| formula | symmetry | system | theory | remark | result | lab value |
|---|---|---|---|---|---|---|
| CsTlF2 | Pmmn | (100) surface | r²SCAN+rVV10 | - | surface energy 0.27 J/m2 | - |
| TaRhSr2O6 | #12 | Na dopant on a Sr site | the study of a defect (r²SCAN, against HSE06's band edges) | - | defect's formation energy in mid-gap, under the growth that favours it -0.06 eV | - |
| GaSe doped to 10^17 cm⁻³ with cadmium and grown at 600 °C with the anion chemical potential a fraction 1 of the way from the anion-poor to the anion-rich limit | - | - | VASP (PBEsol with hybrid band edges) | - | log10 of the holes per cm³ 16.31; log10 of the compensating charge per cm³ 16.01; log10 of the solubility per cm³ 16.54; supersaturation 0.156 eV | - |
| GaAs doped to 10^18.3 cm⁻³ with magnesium and grown at 520 °C with the anion chemical potential a fraction 0.9 of the way from the anion-poor to the anion-rich limit | - | - | VASP (PBEsol with hybrid band edges) | - | log10 of the holes per cm³ 18.29; log10 of the compensating charge per cm³ 16.18; supersaturation 0.169 eV | - |
| GaCl | #12 | (001) face | band alignment (HSE06, as a correction to r²SCAN+rVV10) | - | limiting barrier from silicon by HSE06 -0.41 eV; barrier for electrons from silicon by HSE06 at the most stable face 0.54 eV; barrier for holes from silicon by HSE06 at the most stable face -0.41 eV | - |
| Co4La3Ge2Si2 | #139 | - | r2SCAN meta-GGA | - | energy of formation -0.58 eV/atom | - |
| Gd2Co3P4 | P-4m2 | (001) surface | RPBE | - | adsorption energy of CH3 by RPBE 0.44 eV; adsorption energy of C by RPBE 2.52 eV; adsorption energy of C less that of CH3 by RPBE 2.08 eV | - |
| RhZrSi | #62 | - | r2SCAN meta-GGA | - | density 7.69 g/cm³; energy above competing phases -81 meV/atom; cohesive energy 6.43 eV/atom; states at Fermi level 0.61 per eV per atom | - |
| W2MgS7 | #5 | - | r²SCAN+rVV10 | - | energy of formation -0.61 eV/atom | - |
| GaTlF6 | #47 | - | optB86b-vdW | - | density 6.69 g/cm³; energy above competing phases 68 meV/atom | - |
| YScS3 | Pnma | (120) surface | r²SCAN+rVV10 | - | surface energy 1.01 J/m2 | - |
| MnBrCl | #12 | - | r²SCAN+rVV10 | - | exfoliation energy 12.3 meV/Å² | - |
| La2NiIr | Fm-3m | (111) surface, no spin | r2SCAN meta-GGA | perhaps lowered by a distortion | surface energy 0.82 J/m2 | - |
| Co2TbGe2 | #139 | (001) face | PET-MAD, on a structure that it relaxed and DFT didn't | - | adsorption energy of C by a learned potential, which relaxed the structure 3.15 eV; adsorption energy of CH3 by a learned potential, which relaxed the structure 0.30 eV; adsorption energy of C less that of CH3 by a learned potential, which relaxed the structure 2.86 eV | - |
| Sc2Po3 | #166 | - | r²SCAN+rVV10 | - | calculated band gap 0.42 eV | - |
| ScSmO3 | #167 | - | r2SCAN meta-GGA | 4f moments left out | net moment 0.00 μB/atom | - |
| RhAgRb2Cl6 | #164 | - | r²SCAN+rVV10 | - | energy of formation -1.46 eV/atom | - |
| CuCs2HS2 | #12 | - | r²SCAN+rVV10 | - | energy of formation -0.90 eV/atom | - |
| Tl3OBr | #194 | (10-10) face | HSE06, with the vacuum from r²SCAN+rVV10 | - | ionisation energy by HSE06 5.03 eV; electron affinity by HSE06 at the most stable face 3.25 eV | - |
| W2AlB4 | Immm | - | r2SCAN meta-GGA | - | density 10.98 g/cm³; energy above competing phases 145 meV/atom; cohesive energy 6.51 eV/atom; states at Fermi level 0.20 per eV per atom | - |
| CoGeAs | #31 | - | r2SCAN meta-GGA | the magnetic order is undecided | largest atomic moment 0.34 μB; magnetisation 0.06 T; size of the spin polarisation at Fermi level 18 %; lead of parallel spins over the best other order 1 meV per magnetic atom | - |
| VKO3 | #57 | - | r2SCAN meta-GGA | - | energy of formation -2.56 eV/atom | formation enthalpy = -1170 kJ/mol (orthorhombic) |
| TlLuTe2 | P-3m1 | (0001) surface, another cut | r²SCAN+rVV10 | may be polar | surface energy 0.63 J/m2 | - |
| Hg2GeO4 | #15 | - | r²SCAN+rVV10 | - | volume 14.6 Å³/atom | Hg2GeO4 (Fddd): volume = 14.35 Å³/atom (diffraction) |
| Cu15La16NaO16S16 | #121 | - | HSE06 hybrid DFT | - | volume 17.2 Å³/atom | - |
| Pt2SrGe2 | #139 | - | DFT (PBE) | - | net moment 0.00 μB/atom | - |
| CH3\|Ge2Si2\|H at +2.7% strain with 8×10¹² holes per cm² | - | - | r2SCAN meta-GGA | - | Stark shift of the gap 40 meV; capacitance-equivalent thickness 1.72 nm | - |
| Ag2ZnBr4 | I-4 | - | r2SCAN meta-GGA | - | energy of formation -0.70 eV/atom | - |
| BaHBr | P4/nmm | - | HSE06 hybrid DFT | - | calculated band gap 4.10 eV | - |
| AlInO3 | #194 | - | r2SCAN meta-GGA | - | calculated least direct gap 3.36 eV | - |
| InLiO2 | #166 | - | HSE06 hybrid DFT | - | calculated least direct gap 4.10 eV | - |
| CaNaCs2F5 | #74 | - | r2SCAN meta-GGA | - | energy of formation -3.32 eV/atom | - |